Simulation summary

[HSE] Li2CdGeSe2Te2 [Fmm2], +2% biaxial strain in the (010) plane, other dimensions held: theoretical minimum direct energy gap = 1.386 eV, energy relative to the unstrained structure = 4.749 meV/atom, mean biaxial stress (tension positive) = 1.314 GPa
[CHGNet 0.3.0 (machine-learned potential)] IrAg7 [Fm-3m], biaxially strained by +3% in the (001) plane: lowest optical-branch frequency at the BZ center (negative for an imaginary mode) = 46.10 cm^-1
[HSE06+BSE] barium metatantalate (BaTa2O6) [P-31m]: E_B of the lowest-lying direct exciton = 1.143 eV, lowest dipole-allowed exciton energy = 4.378 eV, refractive index at λ = 589 nm from the Bethe–Salpeter equation = 2.155
[HSE] Mn2Pb3Se2Te3 [R3m] (remark: not the ground state): theoretical energy gap = 0.77 eV
[MACE-MPA-0 (machine-learned potential)] PtCu3Ag2 [P-3m1] (remark: without LO-TO splitting): maximum zone-center phonon frequency (no LO-TO splitting) = 206 cm^-1
[DFT-LDA] Ge7S3Se4 [R3m] (remark: doubtful: the gap is so narrow that the bands may be inverted): m_h* (harmonic average over directions) = 0.181 m_e
[r²SCAN] BaAg2SiSeS3 [Cm]: theoretical energy gap = 1.25 eV
[r²SCAN] FePd3 [I4/mmm]: a-axis length = 3.882 angstrom, lattice parameter c = 7.640 angstrom, density = 10.82 g/cc, average nearest-neighbour interatomic distance = 2.723 angstrom
[r2SCAN+rVV10] FeGeF6 [R-3]: enthalpy of formation = -2.57 eV per atom
[GGA-PBEsol] Zr2TaNb5S12 [P1] (remark: doubtful: the gap is so narrow that the bands may be inverted): effective mass of electrons = 0.43 m_e
[GGA-PBEsol] KNbSe2 [P63/mmc], cell parameters taken from KNbS2: theoretical energy gap = 0.96 eV
[WC] BaAuSn [P63/mmc] (remark: doubtful: it relaxed to a cell whose proportions differ from the given one's by over 8%): enthalpy of formation = -0.68 eV per atom
[PET-MAD-S 1.6 (machine-learned potential)] Sn2ZnN [C2/m]: lowest optical-branch frequency at the BZ center (negative for an imaginary mode) = -293.5 cm^-1
[SevenNet-0 (machine-learned potential)] TiVC2 [R3m]: enthalpy of formation = -0.59 eV per atom
[MVS] magnesium telluride (MgTe) [R-3m], -3% uniaxial deformation along [11-20], cell otherwise fixed: theoretical energy gap = 2.85 eV; vs lab value: unstrained MgTe (F-43m): band gap 3.6 eV
[r²SCAN] lead titanate (PbTiO3) [R3m]: lowest optical-branch frequency at the BZ center (negative for an imaginary mode) = 58.21 cm^-1, orientationally averaged electronic relative permittivity ε_r,∞ = 6.626, n_avg (long-wavelength limit, mean over directions) = 2.574, linear birefringence (e-ray index minus o-ray index) = -0.169; vs lab value: PbTiO3 (P4mm): electronic permittivity 7 (300 K); PbTiO3 (tetragonal, P4mm): refractive index 2.75 (at 589 nm)